Task: estimate the PW91 result for Al2InPAs2 [I-4m2] (P = 0.5 GPa).
Answer: V/N 24.1 Å³/atom

Task: estimate the SevenNet-0 (machine-learned potential) result for AlInN2 [P3m1].
Answer: V/N 13.2 Å³/atom

Q: What does Stillinger-Weber (force field) give for Zn2SSe [Pmn21] (-0.8% biaxial strain in the (010) plane)?
A: The V/N is 21.2 Å³/atom.

Task: estimate the SevenNet-l3i5 (machine-learned potential) result for GeSiAs2O [Cc].
Answer: V/N 21.0 Å³/atom

Q: What does r²SCAN+D3(BJ) give for rock-salt CsBr [Fm-3m]?
A: The V/N is 47.8 Å³/atom.

Q: What does MACE-MPA-0 (machine-learned potential) give for AuSbSSe [R3m] (P = 2 GPa)?
A: The V/N is 28.3 Å³/atom.

Task: estimate the PET-OMat-S (machine-learned potential) result for Ta2Nb3C5 [R-3m] (+0.5% biaxial strain in the (0001) plane).
Answer: V/N 11.4 Å³/atom

Task: estimate the MACE-MPA-0 (machine-learned potential) result for AlNi4Ce [Cmmm].
Answer: V/N 14.3 Å³/atom

Q: What does PBE+D3(BJ) give for Sb4SSe2Te3 [Cm] (+2% biaxial strain in the (001) plane)?
A: The V/N is 29.0 Å³/atom.

Task: estimate the DFT (PBEsol) result for GeSiN2O [P1] (P1 order with 71% unlike pairs).
Answer: V/N 12.9 Å³/atom

Task: estimate the DFT (PBEsol) result for InAlNSb [R3m] (at 4 GPa).
Answer: V/N 20.3 Å³/atom

Q: What does DFT (r2SCAN) give for Pb2NCl [R-3m] (at 2 GPa)?
A: The V/N is 21.6 Å³/atom.

Experimentally, unstrained AlN (P63mc) has a volume of 10.43 Å³/atom (diffraction).
Q: What does PBEsol+D3 give for B1 AlN (+2% uniaxial deformation along [111])?
A: The V/N is 8.4 Å³/atom.

Q: What does RPBE give for PdAg2Sn [Fm-3m]?
A: The V/N is 19.1 Å³/atom.

Experiment gives TiMgO3 (R-3) a volume of 10.25 Å³/atom (diffraction).
Task: estimate the PET-MAD-S 1.6+D3(BJ) (machine-learned potential) result for geikielite (TiMgO3).
Answer: V/N 10.1 Å³/atom

Q: What does DFT (PBEsol) give for Pb2SnTiO6 [Fm-3m] (-2.25% biaxial strain in the (001) plane)?
A: The V/N is 12.4 Å³/atom.

Q: What does PBE+U give for RbKCoF4 [P-1]?
A: The V/N is 16.9 Å³/atom.

In the lab, unstrained NbKO3 (P4mm) shows a volume of 12.98 Å³/atom (diffraction).
Task: estimate the DFT (PBEsol) result for NbKO3 [Pm-3m] ((001)-plane biaxial strain: +0.75%).
Answer: V/N 12.8 Å³/atom

Q: What does SevenNet-l3i5 (machine-learned potential) give for In4Ni [Ccce] ((001)-plane biaxial strain: +1%)?
A: The V/N is 23.4 Å³/atom.

Task: estimate the DFT (r2SCAN) result for PbSi4Ge5 [I-4m2] ((001)-plane biaxial strain: +2%).
Answer: V/N 23.6 Å³/atom

Task: estimate the DFT (PBE) result for AgCu4Al5 [C2/m].
Answer: V/N 14.9 Å³/atom

Task: estimate the PET-OMat-S+D3(BJ) (machine-learned potential) result for ZrSSe [C2/m] (+1.5% uniaxial deformation along [010]).
Answer: V/N 23.4 Å³/atom

Task: estimate the DFT (PBEsol) result for SnTiSe4 [Imma].
Answer: V/N 24.9 Å³/atom

Measurements on MgO (Fm-3m) find a volume of 9.35 Å³/atom (300 K, diffraction).
Q: What does DFT (PBE) give for B3 MgO?
A: The V/N is 12.3 Å³/atom.